Compound, Symmetry, System, Method, Remark, ω_max(Γ) [cm-1], measured
Mg7SSe6, Imm2, -, MACE-MPA-0 (machine-learned potential), without LO-TO splitting, 346, -
HfSiGe2, P-4m2, -, PET-OMAD-S (machine-learned potential), without LO-TO splitting, 355, -
SnF4 (tin tetrafluoride), "I4/mmm, #139", -, PBE+D3(BJ), without LO-TO splitting, 645, -
SiGeC4As8, P-43m, -, PET-OMAD-S (machine-learned potential), without LO-TO splitting, 1093, -
scotlandite (lead(II) sulfite), -, -, PBEsol, without LO-TO splitting, 914, highest zone-centre phonon 935 cm⁻¹ (Raman)
SnWO5, "Pm, #6", -, PBEsol, without LO-TO splitting, 876, -
InSc3O6, "R3, #146", -, SevenNet-0 (machine-learned potential), without LO-TO splitting, 612, -
Cs4Au6S5, "P31m, #157", +1.5% uniaxial strain along [0001], r²SCAN, without LO-TO splitting, 350, -
LiCd7, "P-6m2, #187", -, MACE-MPA-0 (machine-learned potential), without LO-TO splitting, 288, -
wurtzite GaSb, P63mc, -, PBEsol+D3, without LO-TO splitting, 227, "GaSb (zinc blende, F-43m): highest zone-centre phonon 225.6 cm⁻¹ (Raman scattering)"
Na2AlBC2, "P-6m2, #187", at 4 GPa, PET-MAD-S 1.6 (machine-learned potential), without LO-TO splitting, 1022, -
ordered CdSe0.5Te0.5, "P3m1, #156", "-1.5% biaxial strain in the (11-20) plane, other dimensions held", PET-MAD-S 1.6 (machine-learned potential), without LO-TO splitting, 178, -